Computed values

HfNbAl₄ in F-43m was studied in HSE06 hybrid DFT, where its calculated band-gap energy equals 0.00 eV. Within HISS+SOC, SBr in Aea2 (at 2 GPa) is found to have a calculated band-gap energy of 3.40 eV. ordered NbAs₀.₂₅P₀.₇₅ in C2 (+1.5% biaxial strain in the (001) plane) was studied in HSE12s, where its calculated band-gap energy equals 0.00 eV. wurtzite CdS in P63mc (+2% uniaxial strain along [0001]) was studied in MGGAC, where its calculated band-gap energy equals 2.14 eV. Experimentally, unstrained CdS (P63mc) has a band gap of 2.58 eV (at 1.3 K).